Calculated properties

Formula; Symmetry; Case; Method; Remark; Result; experiment
Ni2In-type MnCoGe; -; ε_biax = +2.4% in the (10-10) plane, all other strains zero; DFT-LDA; -; net magnetic moment 1.10 μB/atom; unstrained MnCoGe (Ni2In type, P63/mmc): saturation moment per atom 0.9 μB
CsRbLi2Te2; P4mm; -; AM05; -; mean electron effective mass 0.25 m_e; -
tetragonal Fr5CuO2Po; P4/mmm; ε_[110] = +0.5%, uniaxial; r2SCAN meta-GGA; -; "lattice constant a 6.155 Å; lattice constant c 9.731 Å; density 6.395 g/cm³; mean distance to the nearest neighbour 2.772 Å; shortest distance from O to its first shell of neighbours 1.791 Å; longest distance from O to its first shell of neighbours 1.791 Å"; -
RbNa2Sc3Se6; Cm; -; PET-OMAD-S (machine-learned potential); without LO-TO splitting; highest zone-center phonon frequency 281 cm-1; -
rhombohedral Rb4SnP2; R-3m; -; SevenNet-0 (machine-learned potential); -; volume 41.5 Å³/atom; -
tetragonal SrCuF4; I4/mcm; -; HSEsol; -; calculated band gap 5.13 eV; -
rhombohedral Ca2HgZnTe4; R3m; -; DFT (PBEsol); without LO-TO splitting; highest zone-center phonon frequency 230 cm-1; -
Na2HgBi; Cmcm; -; r2SCAN meta-GGA; -; volume 28.6 Å³/atom; -
trigonal Sn2PbSi; P3m1; at p = 1.5 GPa; DFT (PBEsol); -; density of states within about 0.2 eV of the Fermi level 0.203 states/eV per atom; -
YNi2Al; P63/mmc; -; MS-B86bl; -; density of states within about 0.2 eV of the Fermi level 0.571 states/eV per atom; -
triclinic RbVOBr3Cl; P1; -; r2SCAN meta-GGA; -; formation energy -1.68 eV/atom; -
Pb3Sn2S3Se2; R3m; at 2 GPa; PET-OMAD-S (machine-learned potential); without LO-TO splitting; highest zone-center phonon frequency 229 cm-1; -
cubic TaV3C4; Pm-3m; -; r2SCAN meta-GGA; -; "density 8.270 g/cm³; mean distance to the nearest neighbour 2.124 Å; lattice constant a 4.248 Å; mean distance from Ta to its 6 nearest neighbours 2.124 Å; mean distance from V to its 6 nearest neighbours 2.124 Å"; -
tetragonal ZrCdGa2; P4/mmm; -; DFT (PBEsol); -; formation energy -0.44 eV/atom; -
HfZr2; I4/mmm; -; DFT (PBEsol); -; volume 22.0 Å³/atom; -
cubic zirconium monogermanide; Fm-3m; -; SCAN; -; calculated band gap 0.00 eV; ZrGe (Pnma): band gap 0 eV (metallic, no gap)
trigonal Ba2ZnH6; P-3m1; -; PET-MAD-S 1.6+D3(BJ) (machine-learned potential); -; volume 13.0 Å³/atom; -
rhombohedral NaAg2ScCl6; R-3; ε_[1-100] = -2%, uniaxial; HSE06 hybrid DFT; -; volume 24.5 Å³/atom; -
monoclinic Mn2Fe3; C2/m; -; HSE06 hybrid DFT; doubtful; volume 14.2 Å³/atom; -
tetragonal AgGa2AsTe2; I-4m2; -; SevenNet-0 (machine-learned potential); -; formation energy -0.30 eV/atom; -
HfRe; Pm-3m; -; DFT (PBEsol); -; elastic Debye temperature 286.6 K; -
trigonal Cd2ZnTe3; P3m1; -0.5% equibiaxial strain in (0001); SevenNet-0 (machine-learned potential); -; "energy relative to the unstrained cell 0.297 meV/atom; mean in-plane stress, positive in tension -0.275 GPa"; -
orthorhombic Ga2Al2PAs3; Pmm2; -; PET-MAD-S 1.6 (machine-learned potential); -; volume 22.2 Å³/atom; -
L12 ZrRh3; Pm-3m; +3.6% equibiaxial strain in (111); PET-MAD-S 1.6 (machine-learned potential); -; volume 15.9 Å³/atom; unstrained ZrRh3 (Pm-3m): volume 15.06 Å³/atom (diffraction)
cubic K2HgSe; Fm-3m; -; DFT (PBEsol); -; mean electron effective mass 0.36 m_e; -
tetragonal In2Ga3As4Bi; I-4m2; -; HSE06 hybrid DFT; doubtful: it includes the strain energy of another functional's geometry; formation energy -0.29 eV/atom; -
Y2ZnPt3; R-3m; -; PET-OMat-S (machine-learned potential); -; bulk modulus 134 GPa; -
orthorhombic HfNi2Cu3; Cmmm; -; PET-OMat-S (machine-learned potential); -; highest zone-centre vibration of the computed cell 361.9 cm⁻¹; -
Ta3W2Ti; Cmm2; -; DFT (PBEsol); -; lowest optical phonon at the zone centre (negative if imaginary) 34.87 cm⁻¹; -
trigonal Nb2VC3; P-3m1; -; mBEEF; -; formation energy -0.51 eV/atom; -
tetragonal BaCrNiAs2; I-4m2; -; SevenNet-l3i5 (machine-learned potential); -; volume 21.1 Å³/atom; -
tetragonal SrAu2GaSn; I-4m2; -; r2SCAN meta-GGA; -; phonon-limited resistivity at 300 K 23.2 μΩ cm; -